Computed values

ZnSnCdO3 in P21/m, (010)-oriented surface, 6.6 Å slab by HSE06 (remark: doubtful) -> calculated Eg^dir 1.956 eV
Sr3Si2As4 in C2/c by HSE06 -> calculated Eg^dir 1.562 eV
B3PAsSb in Cm, (010)-oriented surface, 3.4 Å slab by HSE06 -> calculated Eg^dir 2.309 eV
GaInAg2Te4 in I-42m, (100)-oriented surface, 15.7 Å slab by HISS -> calculated Eg^dir 1.544 eV; vs observed: AgGa0.5In0.5Te2 (alloy, I-42d): band gap 1.12 eV (film, 295 K, optical absorption edge)
BaCaZnAs2 in Cmc21, (110) surface, 8.4 Å film by HSEsol -> calculated Eg^dir 1.725 eV
ordered In0.5Al0.5P in I-42d by HSE06 -> calculated Eg^dir 2.365 eV; vs observed: In0.5Al0.5P (alloy, F-43m): smallest direct gap 2.61 eV (film, 6e+17 carriers per cm³, p-type cladding layer in laser structure, photoreflectance)
ThBa2S6 in P42/nmc, (100)-oriented surface, 8.2 Å slab by HISS -> calculated Eg^dir 2.308 eV; vs observed: bulk ThBa2S6 (P42/nmc): band gap 2.46 eV (optical measurement)
HfSiC2 in Pmc21, (010)-oriented surface, 18.6 Å slab by HSE06 -> calculated Eg^dir 1.065 eV
ordered CdS0.75Te0.25 in Cm, (010)-oriented surface, 8.5 Å slab by HISS+SOC -> calculated Eg^dir 2.796 eV
SrO2 (strontium peroxide) in Immm, (010)-oriented surface, 10.9 Å slab by TASK -> calculated Eg^dir 2.991 eV
Hf5S5Se3Te2 in Cm, two-dimensional crystal, 2L by HSE06+D3 -> calculated Eg^dir 0.779 eV
AgAlO2 (silver aluminate), (100)-oriented film, thickness ≈ 11 Å by PBEsol -> calculated Eg^dir 0.950 eV
Zn2MgTe3 in C2221 by HSE06 -> calculated Eg^dir 2.439 eV
HgBeS2 in R3m, (11-20)-oriented surface, 9.3 Å slab by MS-PBEl -> calculated Eg^dir 1.752 eV
TiZrHf3Se10 in Cm by rVV10 (remark: doubtful: the gap is so narrow that the bands may be crossed or inverted) -> calculated Eg^dir 0.176 eV
InBa2O3Cl in P4/nmm, (100)-oriented surface, 6.3 Å slab by HSE06 -> calculated Eg^dir 3.034 eV
TaO2I in Cmcm, two-dimensional crystal, 2L by HSE12s -> calculated Eg^dir 1.885 eV, directional harmonic mean hole mass ⟨1/mh*⟩⁻¹ 0.602 m0
SnZrS4 in P21 by HSE06 -> calculated Eg^dir 1.691 eV
AlNiNO in P4/nmm, (100)-oriented surface, 3.5 Å slab by HSE06 -> calculated Eg^dir 1.227 eV
MgGeO3 (magnesium metagermanate), (110)-oriented film, ≈8 Å thick, O → S substitution at the outermost O sites by HISS -> calculated Eg^dir 2.353 eV
SnGeSi4 in I-4m2, (100)-oriented surface, 8.0 Å thick hydrogen-passivated film by optPBE-vdW -> calculated Eg^dir 0.998 eV
ordered In0.25Al0.75Sb in Cm, (010)-oriented surface, 8.9 Å slab by HSE06 -> calculated Eg^dir 1.771 eV
ordered CdSe0.5Te0.5 in I-42d, (110)-oriented surface, 6.7 Å slab by HSEsol -> calculated Eg^dir 2.176 eV
SnHgTl2Te4 in I-42m, (100)-oriented surface, 12.6 Å slab by HSE06 -> calculated Eg^dir 1.354 eV
NaCsTe in P4/nmm, (100)-oriented surface, 13.1 Å slab by MVS -> calculated Eg^dir 2.960 eV
TaWO4 in Pmn21, (100) surface, 5.5 Å film by HSE06 -> calculated Eg^dir 0.990 eV
GaIn2NSb2 in P3m1, (11-20)-oriented surface, 6.2 Å slab by HSE06 -> calculated Eg^dir 0.862 eV
ordered Ga0.6Al0.4Sb in C2, (100)-oriented surface, 9.7 Å slab by HSE06 -> calculated Eg^dir 1.114 eV; vs observed: Ga0.6Al0.4Sb (alloy, F-43m): band gap 1.16 eV (300 K, cast ingot, p-type 8.6e17 to 2.8e18 cm-3, optical)
ordered InP0.25As0.75 in Pmn21 by r2SCAN+D3(BJ)-ATM+SOC -> calculated Eg^dir 0.181 eV
PdLi2I6 in P-31m, two-dimensional crystal, 2L by HSE06+D3 -> calculated Eg^dir 1.591 eV
Al3As2Sb in P63mc, (10-10)-oriented surface, 10.7 Å slab by HSE12s -> calculated Eg^dir 1.452 eV
AlIn4N3P2 in R3m, (11-20)-oriented surface, 7.3 Å slab by BEEF-vdW -> calculated Eg^dir 0.680 eV